Calculated properties

crystal & space group & case & functional & remark & result & experiment \\
\hline
orthorhombic PdNiSn$_2$ & No. 31 & - & PBEsol & - & lattice constant a 3.860 Å; lattice constant b 6.033 Å; lattice constant c 6.080 Å; density 9.442 g/cm³; mean distance to the nearest neighbour 2.587 Å & - \\
tetragonal HfTiZr$_2$O$_8$ & No. 121 & - & PBE & without LO-TO splitting & highest zone-center phonon 724 cm-1 & - \\
thenardite (Na$_2$SO$_4$) & No. 70 & - & r²SCAN+D4 & doubtful & hole mass (harmonic mean over directions) 3.958 m_e & - \\
orthorhombic NbTa$_5$IrPt & No. 25 & (100) in-plane biaxial strain of +2% & r²SCAN & - & volume 18 Å³/atom & - \\
Ruddlesden-Popper Sr$_2$SnO$_4$ & No. 139 & biaxially strained by +2% in the (001) plane, cell otherwise fixed & PBEsol & - & hole mass (harmonic mean over directions) 1.344 m_e; energy relative to the unstrained cell 8.787 meV/atom; mean in-plane stress, positive in tension 4.803 GPa & - \\
monoclinic La$_2$Y$_2$N$_3$F$_3$ & No. 6 & - & SevenNet-0 (machine-learned potential) & - & volume 17 Å³/atom & - \\
body-centered cubic W & - & - & LDA & - & bulk modulus 337 GPa & bulk modulus = 307 GPa \\
RbF & Fm-3m & +2% uniaxial strain along [110] & HSE06 & - & calculated band gap 8.0 eV & unstrained RbF (Fm-3m): band gap = 10.3 eV \\
tetragonal ReNCl$_4$ & No. 79 & uniaxial strain ε = +0.8% along [001] & rev-vdW-DF2 & - & volume 22 Å³/atom & - \\
BN & P-6m2 & +1% biaxial strain in the (0001) plane & rev-vdW-DF2 & - & volume 9 Å³/atom & unstrained BN (F-43m): volume = 5.91 Å³/atom (diffraction) \\
simple cubic Bi & No. 221 & - & PET-MAD-S 1.6 (machine-learned potential) & - & bulk modulus 47 GPa & Bi (R-3m): bulk modulus = 32 GPa (298 K) \\
CdZn3Te4 & P3m1 & +1.5% uniaxial strain along [0001] & SevenNet-l3i5 (machine-learned potential) & - & volume 32 Å³/atom & - \\